| Formula | Symmetry | Case | Theory | Remark | Result | expt. |
|---|---|---|---|---|---|---|
| B2 HfRu | Pm-3m, No. 221 | - | r2SCAN | - | average volume per atom 16.8 Å3/atom | volume = 16.77 Å³/atom (diffraction) |
| Si2C3 | R3m | - | SCAN | doubtful: it includes the strain energy of another functional's geometry | E_form 0.43 eV/atom | - |
| Ti₂CO₂ | I-4m2, No. 119 | - | PBE | - | cell parameter a 3.275 Å; c 13.30 Å; mass per unit volume 3.253 g/cm^3; mean nearest-neighbor separation 1.885 Å; shortest O–neighbor distance in the first coordination shell 1.844 Å; distance from oxygen to the furthest atom in its first coordination sphere 1.844 Å | - |
| CoRhAs | P-62m, No. 189 | P = 4 GPa | MACE-MPA-0 (machine-learned potential) | - | average volume per atom 13.7 Å3/atom | CoRhAs (Pnma) at ambient pressure: volume = 12.99 Å³/atom (diffraction) |
| Ba₂SrTi₃O₉ | Pmm2, No. 25 | +2% axial strain in the [010] direction | PBE0 | - | theoretical direct gap Eg,dir 4.443 eV | - |
| TbNi₄Si | Cmmm, No. 65 | biaxially strained by +0.5% in the (001) plane | PBE | - | density of electronic states g(E) within roughly 0.2 eV on either side of the Fermi level 1.408 states/eV per atom; spin polarization around the Fermi energy -56.94 %; max. atomic spin moment ms 5.792 Bohr magnetons; energy relative to the unstrained structure 0.548 meV atom⁻¹; mean biaxial stress (tension positive) 1.190 GPa | - |
| ilmenite-type calcium stannate | - | P = 9 GPa | HSE06@PBE | - | theoretical direct gap Eg,dir 5.369 eV | - |
| wurtzite cadmium selenide | P6₃mc, No. 186 | +1.6% (0001) biaxial strain, out-of-plane dimension fixed | PET-MAD-S 1.6 (machine-learned potential) | - | lowest zone-centre optic mode frequency (negative when imaginary) 35.15 cm⁻¹ | - |